DFT results

1. trigonal HfWC in P3m1: PBEsol θ$_D$^el 385.5 K
2. (010) orthorhombic CoNiSi$_2$ surface in Pmc2$_1$, film thickness 11.5 Å: PBE work function 4.2 eV
3. cubic Ag$_6$SbAsO$_8$ in P23: r2SCAN volume 15 Å3/atom
4. rhombohedral ordered Na$_{0.75}$Li$_{0.25}$Br$_{0.75}$Cl$_{0.25}$ in R3m: PBE v$_t$ (polycrystal) 1.228 km s⁻¹, θ$_D$^el 130.6 K
5. (11$\bar{2}$0) trigonal Pb$_3$C$_2$Ge surface in P3m1, film thickness 4.0 Å: PBE+D3 theoretical E$_g$ (direct) 0.603 eV
6. (10$\bar{1}$1) rhombohedral RuIr surface in R$\bar{3}$m, film thickness 4.7 Å: PBE theoretical band gap 0.0 eV
7. orthorhombic ordered GeTe$_{0.5}$Se$_{0.5}$ in Pmc2$_1$, atomically thin sheet, number of layers: 1: PBE0@PBE E$_{vac}$ − E$_{VBM}$ 4.8 eV
8. trigonal In$_2$Al$_4$PAs$_5$ in P3m1, Be-on-Al substitution (next to 2 Al, 3 As and 3 P), substitution level 1/12: PBEsol density of states within about 0.4 eV of the Fermi energy 0.338 states/eV per atom
9. CdZnSSe in P3m1, (11-20) surface, 8.2 Å film: HSE06@PBE theoretical E$_g$ (direct) 2.634 eV [experimental value: Cd0.5Zn0.5S0.5Se0.5 (wurtzite, P63mc): band gap = 2.45 eV (film, 300 K, optical transmission)]
10. cubic InRu in Pm$\bar{3}$m, Sc-on-In substitution, substitution level 1/16: PBEsol length of lattice vector a 3.182 Å, average distance from the dopant site to its 8 nearest neighbors 2.785 Å, ΔV/V (per-atom volumes) -0.052 %
11. tetragonal LiGaTe$_2$ (lithium gallium telluride) in P$\bar{4}$m2, neutral missing Ga atom, 32-atom supercell: PBEsol (remark: doubtful: the moment doesn't fit the electron count, so bands are partly filled on this k-mesh) net magnetic moment of the simulation cell (spin only) 1.929 μB, max. atomic spin moment m$_s$ 0.156 μB
12. hexagonal PdNi in P$\bar{6}$m2: PBEsol density of states within about 0.4 eV of the Fermi energy 1.614 states/eV per atom, spin polarization near the Fermi level -64.92 %, max. atomic spin moment m$_s$ 0.805 μB
13. Fe2Ni3Zn in P4/mmm: PET-OMat-S (machine-learned potential) bulk modulus 165 GPa
14. rhombohedral HfSiC$_2$ in R3m, Al-on-Si substitution, substitution level 1/7: PBEsol energy of substitution 0.8 eV
15. BaTiO3 in Amm2, neutral Ti vacancy, under -2.4% of biaxial strain in the (001) plane, 30-atom cell: PBEsol theoretical largest E$_g$ near the Fermi energy 2.426 eV, theoretical ε(lowest unoccupied) − ε(highest occupied) 0.000 eV [experimental value: undoped BaTiO3 (P4mm): band gap = 3.4 eV]
16. InSb (indium antimonide): PBE (remark: doubtful: the k-mesh, or the interpolation on it, may be too coarse) polycrystalline shear modulus in the Voigt-Reuss-Hill approximation 13.74 GPa, E$_{Hill}$ 36.64 GPa, C$_{11}$ 50.22 GPa, C$_{12}$ 29.95 GPa, C$_{44}$ 16.84 GPa, polycrystalline Poisson's ratio ν (Hill average) 0.334 [experimental value: shear modulus = 22.1 GPa (isotropic average of measured elastic constants), Young's modulus = 61.9 GPa (zincblende, isotropic polycrystal average), C11 = 68.47 GPa (zincblende, 298 K), C12 = 36.7 GPa (zincblende, 298 K), C44 = 30.2 GPa (cubic ZnS structure), Poisson's ratio = 0.298 (isotropic average of measured elastic constants)]
17. (100) tetragonal K$_2$PtH$_4$ surface in I4/mmm, film thickness 11.4 Å: PBE0@PBE E$_{vac}$ − E$_{VBM}$ 6.3 eV
18. tetragonal Mn$_2$Sb (dimanganese antimonide) in P4/nmm: PET-OMat-S (machine-learned potential) (remark: not the ground state) volume 17 Å3/atom [experimental value: volume = 18.17 Å³/atom (diffraction)]
19. full-Heusler MnCo$_2$Si, Zn-on-Si substitution, substitution level 1/8: PBEsol density of states within about 0.4 eV of the Fermi energy 0.402 states/eV per atom, net magnetic moment of the simulation cell (spin only) 38 μB, max. atomic spin moment m$_s$ 2.895 μB
20. orthorhombic Ag$_3$PS$_4$ (silver thiophosphate) in Pmn2$_1$, (100) surface, film thickness 15.1 Å: PBE0@PBE E$_{vac}$ − E$_{VBM}$ 6.7 eV
21. fcc scandium, substitutional Hf, substitution level 1/27: vdW-DF density of states within about 0.4 eV of the Fermi energy 1.847 states/eV per atom
22. rhombohedral AlP (aluminum phosphide) in R$\bar{3}$m, (0001) surface, film thickness 19.7 Å: PET-OMAD-S (machine-learned potential) surface energy per unit area 1.2 J/m^2
23. monoclinic Pb$_6$S$_5$Se in P2/m: PBEsol (remark: doubtful) hole effective mass (harmonic mean over directions) 0.125 m0
24. Al3InSb3N in R3m: r2SCAN formation energy from the elements -0.2 eV per atom